Computed values

compound  space group  functional  volume [Å³/atom]  experimental value
rhombohedral LaTaP$_2$  No. 166  r2SCAN  21  -
Y2CuZn4Ga3  P-4m2  PET-OMat-S (machine-learned potential)  18  -
beta-SnS  Cmcm  r2SCAN  25  SnS (Pnma): volume 24.54 Å³/atom (diffraction)
triclinic C$_{12}$H$_4$F$_4$Cl$_2$O$_2$  No. 2  rVV10  12  -